Calculated properties

MgSc2S4 thiospinel, neutral scandium on the magnesium site, 28-atom cell, from the pure elements
functional: LDA
remark: doubtful: the cell isn't fully relaxed
defect formation energy: -0.74 eV

wurtzite GaN, (10-10) slab, 11.0 Å film
functional: LDA
electron affinity: 4.33 eV
experiment: electron affinity 4.06 eV ((10-10) face, scanning tunnelling spectroscopy in vacuum)

MoAlB MAB phase, (001) slab, 7.7 Å film
functional: PBEsol
work function: 4.44 eV

In3AlN4 (P3m1), (11-20) slab, 8.6 Å film
functional: PBEsol
surface energy: 1.39 J/m²

FeCo2Ni2 (C2/m), (100) slab, 10.6 Å film
functional: PBEsol
surface energy: 2.89 J/m²

Mg7S6Se (Imm2)
functional: PBEsol0
calculated widest gap near the Fermi level: 4.529 eV
calculated gap between filled and empty levels: 4.529 eV

SnBiSbTe4 (R3m), two-dimensional (2D) nanosheet, 1 layer
functional: PBE+rVV10L
energy of formation: -0.18 eV per atom

Mo (Im-3m), (110) slab, 8.9 Å film
functional: PBEsol
mean distance to the nearest neighbour: 2.635 Å
distance between the film's outermost nuclei: 6.468 Å
shortest distance between two atoms: 2.635 Å